orthorhombic Cs₂Hg₃S₄ (Ibam); r2SCAN+rVV10; cell volume per atom: 29.0 Å³/atom; vs experiment: volume 29.19 Å³/atom (293 K, diffraction)
monoclinic AlCu₂O₄Rh (C2/m); HSE; computed energy band gap: 2.54 eV
tetragonal AsSnTh (P4/nmm); r²SCAN; 300 K resistivity of 8-nm-wide square nanowires calculated with the r²SCAN functional: 41.0 μΩ-cm
tetragonal palladium hydride (PdH) (P4₂/mmc); r²SCAN; net magnetic moment μ: 0.00 μB/atom
tetragonal Al₂S₄Sn (I4); r2SCAN+rVV10; density: 3.12 g cm⁻³; E_hull (compound itself excluded from the hull): 46 meV/atom; energy of cohesion: 4.33 eV atom⁻¹
tetragonal FNdPtSi (P4/nmm); r²SCAN; cell volume per atom: 17.4 Å³/atom
cubic CdLi (Pm3̄m); linear response in PBEsol; total EPC strength: 0.46
orthorhombic BBeTc₂ (Amm2); time-dependent LDA; position of the main maximum of −Im(1/ε) in TD-DFT: 26.6 eV
trigonal As₂CdMg₂ (P3̄m1); HSE; ΔEf: -0.48 eV atom⁻¹
cubic HInPd₃ (Pm3̄m); GGA-PBEsol; bulk resistivity at room temperature: 13.7 μΩ-cm
LiGeBO4 (I-4); a calculation of effective masses (r2SCAN on HSE06's structure, without spin-orbit coupling); avg. mh*: 4.98 mₑ; electron DOS mass: 0.59 mₑ; smallest principal value of the conduction-band effective mass tensor: 0.54 mₑ; electron effective mass in the heaviest direction: 0.63 mₑ; splitting between the lowest and next conduction bands at the conduction band minimum: 2.94 eV; hole DOS mass: 15.30 mₑ
B2 rubidium hydride, carriers: holes; PBEsol, with HSE06's band energies; μh (best axis, full matrix elements): 140 cm²/(V s); weighted hole mobility μ(m*_DOS/me)^(3/2): 53 cm²/(V s); momentum relaxation time τm for holes: 43 fs; percentage of p-type resistivity from acoustic phonons: 10 %; hole DOS effective mass from the HSE06 band structure: 0.53 mₑ
hexagonal GdH₂RhSn (P6₃/mmc); r²SCAN; net magnetic moment μ: 1.50 μB/atom
cubic Mg₄Pt₃Sb₄ (P4̄3m); r²SCAN; bandwidth of hyperbolic dispersion: 0.00 eV; chroma C*: 21; CIELAB L*: 57; a* (redness/greenness): 21; b* component in CIE L*a*b* color space: -1; smallest principal plasma frequency ħω_p: 3.32 eV
cubic H₃LaRh (Pm3̄m); r²SCAN; lowest principal value of ρe-ph at 300 K from the r2SCAN functional: 18.05 μΩ-cm; resistivity anisotropy ρ_max/ρ_min (r2SCAN): 1; electrical resistivity due to phonon scattering at 77 K, calculated with Ziman's formula and the r2SCAN functional: 3.13 μΩ-cm; temperature coefficient of resistivity (TCR) due to electron-phonon scattering at 300 K: 0.447 % per K; Drude momentum relaxation time at T = 300 K calculated with r²SCAN: 8.2 fs; plasma energy ħω_p (r2SCAN): 5.74 eV
hexagonal CaNi₃Zn₂ (P6/mmm); r²SCAN; net magnetic moment μ: 0.00 μB/atom